When Cd7ZrSb16 (#5) is calculated with r2SCANh, the computed band gap is 0.00 eV.
When ordered Hf0.875Zr0.125O2 (#119) is calculated with HSE06 hybrid DFT, the computed band gap is 6.23 eV.
We ran r2SCAN+rVV10 on PdIn15Se16S8 (P1) and found that its computed band gap is 0.55 eV.
When Sc4GeSe3 (#139) is calculated with HSE06 with spin-orbit coupling, the computed band gap is 0.00 eV.
We ran r2SCANh on SnZn12Si5O24 (#1) and found that its computed band gap is 4.02 eV.
When MnTaO4 (P2/c) is calculated with HSE06 hybrid DFT, the computed band gap is 3.00 eV.
We ran HSE06 hybrid DFT on trirutile-type MgBi2O6 and found that its computed band gap is 1.04 eV. Experiment gives it a band gap of 1.66 eV (trirutile, powder, UV-Vis diffuse reflectance).
When AgZnInTe3 (I-42d) is calculated with HSE06 hybrid DFT, the computed band gap is 1.27 eV.
We ran HSE06 hybrid DFT on SnLiF5 (#15) and found that its computed band gap is 7.26 eV.
When calcite-type ScBO3 is calculated with DD-RSH-CAM, the computed band gap is 8.38 eV.
When HfAg2Br6 (#148) is calculated with HSE06 hybrid DFT, the computed band gap is 3.39 eV.
When Zn8Ni4Sr (#139) is calculated with r2SCAN meta-GGA, the computed band gap is 0.00 eV.
We ran r2SCAN+rVV10 on Cu(CO)(HSO4) (P21/c) and found that its computed band gap is 3.64 eV.
We ran r2SCAN meta-GGA on UPtZn (Pnma) and found that its computed band gap is 0.00 eV.
When InPd5Si (#123) is calculated with r2SCAN meta-GGA, the computed band gap is 0.00 eV.
We ran HSE06 hybrid DFT on La2Si3O9 (#176) and found that its computed band gap is 6.10 eV.
When Zr7MoP16O56 (#2) is calculated with PBE0, the computed band gap is 2.90 eV.
When CaTeO4 (#60) (start: r²SCAN) is calculated with GW (G0W0 from r2SCAN), the computed band gap is 5.43 eV.
When Ba5Nb4O15 (P-3m1) is calculated with r2SCAN+rVV10, the computed band gap is 3.19 eV. Measurements on Ba5Nb4O15 (P-3m1) find a band gap of 3.8 eV.
When MgZn2Te2Se (Cmc21) is calculated with HSE06 hybrid DFT, the computed band gap is 2.70 eV.
When In15Cd8AuGe8As32 (#82) is calculated with HSE06 hybrid DFT, the computed band gap is 0.00 eV.
When RuPd8Se15 (#146) is calculated with HSE06 hybrid DFT, the computed band gap is 0.00 eV.
When Ag3Ge5P6 (#217) is calculated with an optimally tuned hybrid with spin-orbit coupling, the computed band gap is 0.82 eV. When it is measured, the band gap is 0.76 eV (single crystal, p-type).
We ran r2SCAN meta-GGA on RhAlNa2O4 (#12) and found that its computed band gap is 2.10 eV.
When Mg2Rb2S3 (#12) is calculated with G0W0 with spin-orbit coupling, the computed band gap is 4.37 eV.
We ran r2SCAN meta-GGA on AgPdO2 (P2/m) and found that its computed band gap is 0.25 eV.
We ran HSE06 hybrid DFT on PtBi3Ge6O18 (#1) and found that its computed band gap is 2.66 eV.
We ran r2SCANh on Mo8HgCa7O32 (#82) and found that its computed band gap is 3.97 eV.
When NiTi7(CO3)16 (P-1) is calculated with HSE06 hybrid DFT, the computed band gap is 2.38 eV.
When Sr3Li7 (#127) (no spin) is calculated with r2SCAN+rVV10, the computed band gap is 0.00 eV.
When chalcopyrite CuInS2 (I-42d) is calculated with HSE06+D3, the computed band gap is 1.39 eV. Experiment gives it a band gap of 1.53 eV (chalcopyrite, 300 K).
When Ta31Li32SiO64 (#8) is calculated with HSE06 hybrid DFT, the computed band gap is 1.02 eV.